Computed values

Compound  Symmetry  observed  Theory  Remark  Result
CsYAc2Sb2Te2  R-3m  -  r2SCAN+rVV10  -  B_0 39 GPa
Cs7GeAs7S15  No. 1  -  r2SCAN+rVV10  -  modulus of rigidity 5 GPa; Young's modulus 14 GPa
HgBeSiO4  No. 82  -  r2SCAN  -  cell volume per atom 11.7 Å^3/atom
CoFe23SbS47  No. 6  -  r2SCAN  -  D_calc 5.03 g/cm^3; energy above the convex hull of competing phases 24 meV/atom; atomization energy per atom 3.99 eV/atom
Sr2IrO4  I41/acd  ordered moment 0.36 μB (tetragonal layered perovskite, single crystal, for Ir, single-crystal neutron scattering), saturation moment per atom 0.0071 μB (polycrystal, 5 K, weak ferromagnet, value at 70 kOe, magnetometry)  r2SCAN  the magnetic order is undecided  highest magnetic moment on any atom 0.47 μ_B; magnetization 0.12 T; absolute value of the spin polarization at E_F 81 %; ferromagnetic stabilization energy relative to the lowest competing magnetic order 0.0 meV per magnetic atom
HgCdF4  No. 123  -  r2SCAN+rVV10  -  computed minimum direct band gap 2.28 eV
TaMoC2  P63/mmc  -  PBEsol  -  computed bandgap 0.00 eV
Ta2W2Co2PbSn  No. 51  -  r2SCAN  -  ΔE_f -0.01 eV/atom
Cs2S4O13  No. 2  -  r2SCAN+rVV10  -  B_0 18 GPa
Cs2F  P-4m2  -  r2SCAN+rVV10  -  ΔE_f -1.84 eV/atom
NbPdSi  No. 62  -  r2SCAN+rVV10  -  D_calc 8.42 g/cm^3; energy above the convex hull of competing phases -21 meV/atom; atomization energy per atom 6.07 eV/atom; electronic DOS g(E_F) 0.55 per eV per atom
Ba4Ni4CrO3(PO4)(P2O7)3  No. 1  -  r2SCAN+U  -  cell volume per atom 13.1 Å^3/atom
HfHg  No. 11  -  r2SCAN  -  cell volume per atom 22.3 Å^3/atom
BaSn2O5 (001)  No. 2  -  HSE06, as a correction to r2SCAN  -  HSE06 ionisation potential (IP) for the lowest-energy facet 4.82 eV; HSE06 electron affinity 0.52 eV
PbSnTa2S4  R3m  -  r2SCAN+rVV10  -  cell volume per atom 21.4 Å^3/atom
YScRu2  Fm-3m  -  r2SCAN  -  modulus of rigidity 53 GPa; Young's modulus 141 GPa